Calculated properties

Compound & Space group & Method & Volume [Å³ per atom] & lab value \\
\hline
BaSrSbVO6 & Pm & PBEsol & 16.4 & - \\
C16 Zr2Ni & - & PBE & 18.4 & volume = 18.47 Å³/atom (diffraction) \\
PtAlGa & F-43m & r2SCAN & 17.2 & - \\
Cu2InScO4 & P-3m1 & r2SCAN & 13.2 & - \\
Ga2NP & R3m & PBEsol & 15.5 & - \\
Cd2Zn3Se4Te & Imm2 & PBE & 27.1 & - \\
SnGe4C5 & F222 & GFN1-xTB (tight binding) & 12.6 & - \\
Mo3SSe4Te & Cm & PBE+D3(BJ) & 20.0 & - \\